First-principles data

| Formula | Symmetry | Theory | Remark | Highest-frequency Γ mode without LO–TO splitting [cm^-1] | experiment |
|---|---|---|---|---|---|
| CaAl2Te4 | P4/nbm | r2SCAN+rVV10 | without LO-TO splitting | 373 | - |
| calcite-type chromium borate | - | r2SCAN+U | without LO-TO splitting | 1263 | - |
| Ge2 In1 La2 | P4/mbm, #127 | r²SCAN | without LO-TO splitting | 217 | - |
| N3 Sc1 W1 | P2<sub>1</sub>/m, #11 | r²SCAN | without LO-TO splitting | 985 | - |
| F7 Mn1 Rb3 | P4/mbm, #127 | r2SCAN+U | without LO-TO splitting | 656 | - |
| F5 K1 Na1 Nb1 O1 | P4/nmm, #129 | r²SCAN | without LO-TO splitting | 978 | highest zone-centre phonon = 975 cm⁻¹ (ATR infrared spectroscopy) |
| Ca2MnAs2 | Ibam | r²SCAN | without LO-TO splitting | 251 | - |
| NaSr3TaO6 | R-3c | r²SCAN | without LO-TO splitting | 724 | - |
| Bi2 Mn1 O6 Zn1 | P4mm, #99 | r2SCAN+U | has imaginary modes; without LO-TO splitting | 710 | - |
| As1 Ga1 Si1 Te1 | P3m1, #156 | r2SCAN+rVV10 | without LO-TO splitting | 437 | - |
| 1T-tantalum carbosulfide | - | r2SCAN+rVV10 | without LO-TO splitting | 600 | - |
| sulvanite-type copper tantalum sulfide | - | r²SCAN | without LO-TO splitting | 420 | Cu3TaS4 (P-43m): highest zone-centre phonon = 413 cm⁻¹ (nanostructure, Raman) |